DFT results

formula	symmetry	system	theory	result	expt.
C15 NaPt2	Fd-3m	-	DFT (r2SCAN)	modulus of rigidity (G) 73 GPa; modulus of elasticity in tension 185 GPa	-
CrMoO4	Pnc2, no. 30	-	r²SCAN+U	total magnetic moment per atom 0.67 μ_B/atom	-
α-quartz beryllium difluoride	P3121, no. 152	-	DFT (r2SCAN)	total magnetic moment per atom 0.00 μ_B/atom	-
TlGaO2	I-42d	-	hybrid DFT (HSE06)	total magnetic moment per atom 0.00 μ_B/atom	-
BrNbSe	C2/m, no. 12	-	DFT (r2SCAN)	maximum local magnetic moment 0.21 μB; magnetization 0.00 T; magnitude of the spin polarisation of the Fermi-level density of states 0.0 %; ferromagnetic stabilization energy relative to the lowest competing magnetic order -5 meV per magnetic atom	-
indium monobromide	Fm-3m, no. 225	-	r²SCAN+rVV10	cell volume per atom 35.1 Å³ per atom	InBr (Cmcm): volume 32.67 Å³/atom (diffraction)
Lu3N4Y	R-3m, no. 166	-	DFT (r2SCAN)	formation energy from the elements -2.03 eV atom⁻¹	-
MgO3V	P-1, no. 2	no spin	DFT-PBE	bulk modulus 143 GPa	-